r2SCAN predicts that InSn2Sb in R3m has a bulk modulus K of 42 GPa. r2SCAN+rVV10 gives (B2P3H12)(BF4) in P1 a bulk modulus K of 11 GPa. r2SCAN predicts that CoFe₂S₄ in Imma has a bulk modulus K of 86 GPa. r2SCAN gives LiSiC₂ in I-4m2 a bulk modulus K of 82 GPa. r2SCAN+rVV10 predicts that thallium bismuth sulfide in R-3m has a bulk modulus K of 49 GPa. Measurements on TlBiS2 (R-3m) find a bulk modulus of 37.65 GPa (powder, equation of state under pressure). r2SCAN predicts that RbNaAl₂(CN₂)₄ in P2₁2₁2 has a bulk modulus K of 91 GPa. PBEsol gives Sr₆Ge₃N₄ in Ccce a bulk modulus K of 44 GPa. r2SCAN gives CdAu2SnS4 in P-42c a bulk modulus K of 26 GPa. r2SCAN gives NaLiYScSeS₃ in R3m a bulk modulus K of 51 GPa. r2SCAN predicts that ErCo₂Zn₂C in P4/mmm has a bulk modulus K of 155 GPa. r2SCAN+U gives rhodium vanadate in P4₃ a bulk modulus K of 154 GPa. r2SCAN+D4 gives mercury(II) metavanadate in Cmce a bulk modulus K of 34 GPa.